Heusler Ni2MnGe / DFT-PBE / density: 8.312 g cm⁻³ / mean nearest-neighbour (NN) spacing: 2.514 Å / unit cell dimension a: 5.806 Å / mean bond length between the Ni site and its 8 nearest neighbours: 2.514 Å; vs observed: a = 5.822 Å (L2_1 Heusler, cubic, 300 K, x-ray diffraction)
monoclinic Ni3VSi4 (Pm, No. 6) / DFT-PBEsol / density: 5.821 g cm⁻³ / mean nearest-neighbour (NN) spacing: 2.328 Å / unit cell dimension a: 5.595 Å / unit-cell edge length b: 2.817 Å / lattice constant c: 6.143 Å / angle β between the conventional lattice vectors a and c: 90.34 degrees
hexagonal MnTe2 (manganese ditelluride) (P63/mmc, No. 194) / rev-vdW-DF2 / density: 6.854 g cm⁻³ / mean nearest-neighbour (NN) spacing: 2.676 Å / unit cell dimension a: 3.661 Å / lattice constant c: 12.95 Å / d_min(Mn–any atom): 2.676 Å; vs observed: MnTe2 (Pa-3): density 6.15 g/cm³ (from lattice constant)
C15 Fe2Sc / DFT-PBEsol / density: 6.498 g cm⁻³ / mean nearest-neighbour (NN) spacing: 2.558 Å / unit cell dimension a: 6.841 Å / mean bond length between the Sc site and its 16 nearest neighbours: 2.868 Å; vs observed: a = 7.039 Å (diffraction)
monoclinic ordered SnS0.5Te0.5 (Pm, No. 6) / DFT-PBE / density: 5.247 g cm⁻³ / mean nearest-neighbour (NN) spacing: 2.794 Å / unit cell dimension a: 4.591 Å / unit-cell edge length b: 4.305 Å / lattice constant c: 6.398 Å / angle β between the conventional lattice vectors a and c: 96.34 degrees
monoclinic Sn2CGe (Cm, No. 8) / DFT-r2SCAN / density: 6.161 g cm⁻³ / mean nearest-neighbour (NN) spacing: 2.318 Å / unit cell dimension a: 12.98 Å / unit-cell edge length b: 3.926 Å / lattice constant c: 6.917 Å / angle β between the conventional lattice vectors a and c: 99.98 degrees
fcc Ir (Fm-3m) / DFT-r2SCAN / density: 22.33 g cm⁻³ / mean nearest-neighbour (NN) spacing: 2.724 Å / unit cell dimension a: 3.852 Å / mean bond length between the Ir site and its 12 nearest neighbours: 2.724 Å; vs observed: density 22.56 g/cm³ (fcc, 293.15 K), a = 3.823 Å (fcc)
trigonal ordered ZnS0.5Se0.25Te0.25 (P3m1, No. 156) / DFT-PBE / density: 4.745 g cm⁻³ / mean nearest-neighbour (NN) spacing: 2.425 Å / unit cell dimension a: 4.032 Å / lattice constant c: 13.23 Å / mean bond length between the Zn site and its 4 nearest neighbours: 2.476 Å
hexagonal SnRh (P63/mmc, No. 194) / DFT-PBEsol / density: 9.800 g cm⁻³ / mean nearest-neighbour (NN) spacing: 2.665 Å / unit cell dimension a: 3.906 Å / lattice constant c: 5.685 Å / mean bond length between the Sn site and its 6 nearest neighbours: 2.665 Å
orthorhombic Ti2CSi (Pmmn, No. 59) / DFT-r2SCAN / density: 4.255 g cm⁻³ / mean nearest-neighbour (NN) spacing: 2.190 Å / unit cell dimension a: 3.003 Å / unit-cell edge length b: 4.845 Å / lattice constant c: 7.287 Å / mean radius of the first coordination shell around the titanium site: 2.308 Å
paraelectric LN / DFT-PBEsol / density: 4.638 g cm⁻³ / mean nearest-neighbour (NN) spacing: 1.970 Å / unit cell dimension a: 5.184 Å / lattice constant c: 13.65 Å / d_min(Nb–any atom): 1.981 Å; vs observed: a = 5.138, c = 13.499 Å (diffraction); LiNbO3 (R3c): density 4.64 g/cm³ (298 K)
orthorhombic Hf3WS8 (Imm2, No. 44) / PBE+D3(BJ) / density: 6.704 g cm⁻³ / mean nearest-neighbour (NN) spacing: 2.474 Å / unit cell dimension a: 3.394 Å / unit-cell edge length b: 23.92 Å / lattice constant c: 5.955 Å / mean bond length between the Hf site and its 6 nearest neighbours: 2.539 Å
hexagonal SnSi2 (P6/mmm, No. 191) / DFT-PBE / density: 4.732 g cm⁻³ / mean nearest-neighbour (NN) spacing: 2.669 Å / unit cell dimension a: 4.209 Å / lattice constant c: 4.000 Å / d_min(Sn–any atom): 3.147 Å
B2 CoAl (Pm-3m) / DFT-PBEsol / density: 6.295 g cm⁻³ / mean nearest-neighbour (NN) spacing: 2.451 Å / unit cell dimension a: 2.830 Å / mean bond length between the Co site and its 8 nearest neighbours: 2.451 Å; vs observed: density 6.07 g/cm³ (pycnometric), a = 2.86 Å
β-molybdenum disilicide (P6222, No. 180) / DFT-PBEsol / density: 6.345 g cm⁻³ / mean nearest-neighbour (NN) spacing: 2.554 Å / unit cell dimension a: 4.581 Å / lattice constant c: 6.573 Å / mean bond length between the Mo site and its 10 nearest neighbours: 2.612 Å; vs observed: density 6.29 g/cm³ (C40, hexagonal, X-ray), a = 4.642 Å (CrSi2 type (C40), high-temperature)
orthorhombic ordered PbS0.5Se0.5 (Imma, No. 74) / DFT-PBEsol / density: 8.056 g cm⁻³ / mean nearest-neighbour (NN) spacing: 2.983 Å / unit cell dimension a: 8.492 Å / unit-cell edge length b: 12.01 Å / lattice constant c: 8.493 Å
orthorhombic NiPtSi2 (Pmn21, No. 31), Pm order with 100% unlike pairs / DFT-PBE / density: 9.264 g cm⁻³ / mean nearest-neighbour (NN) spacing: 2.366 Å
tetragonal PdIrMn2 (P4/mmm, No. 123) / DFT-PBE (remark: not the ground state) / density: 11.57 g cm⁻³ / mean nearest-neighbour (NN) spacing: 2.660 Å / unit cell dimension a: 3.092 Å / lattice constant c: 6.129 Å / mean bond length between the Ir site and its 8 nearest neighbours: 2.649 Å
rhombohedral GaBiN2 (R-3m, No. 166) / DFT-PBE / density: 9.539 g cm⁻³ / mean nearest-neighbour (NN) spacing: 2.304 Å / unit cell dimension a: 3.336 Å / lattice constant c: 16.62 Å / mean bond length between the Bi site and its 6 nearest neighbours: 2.538 Å
TaSbO5 (Pmc21) / DFT-PBE / density: 5.607 g cm⁻³ / mean nearest-neighbour (NN) spacing: 1.908 Å / unit cell dimension a: 3.545 Å / unit-cell edge length b: 5.087 Å / lattice constant c: 12.57 Å / mean bond length between the Sb site and its 5 nearest neighbours: 1.962 Å
tetragonal Cu2NiRu (P4/mmm, No. 123), at 6 GPa / DFT-PBE / density: 10.04 g cm⁻³ / mean nearest-neighbour (NN) spacing: 2.508 Å / mean bond length between the Cu site and its 14 nearest neighbours: 2.701 Å
monoclinic ordered Sc0.75Al0.25N (Cm, No. 8) / DFT-r2SCAN / density: 3.590 g cm⁻³ / mean nearest-neighbour (NN) spacing: 2.050 Å / unit cell dimension a: 10.90 Å / unit-cell edge length b: 3.587 Å / lattice constant c: 6.333 Å / angle β between the conventional lattice vectors a and c: 125.5 degrees
trigonal ZrWSe4 (P3m1, No. 156) / r2SCAN+rVV10 / density: 7.053 g cm⁻³ / mean nearest-neighbour (NN) spacing: 2.615 Å / unit cell dimension a: 3.579 Å / lattice constant c: 12.54 Å / mean bond length between the Zr site and its 6 nearest neighbours: 2.653 Å
trigonal SnPbCu2Se5 (P3m1, No. 156) / rev-vdW-DF2 / density: 6.996 g cm⁻³ / mean nearest-neighbour (NN) spacing: 2.643 Å / unit cell dimension a: 3.869 Å / lattice constant c: 15.52 Å / mean radius of the first coordination shell around the selenium site: 2.652 Å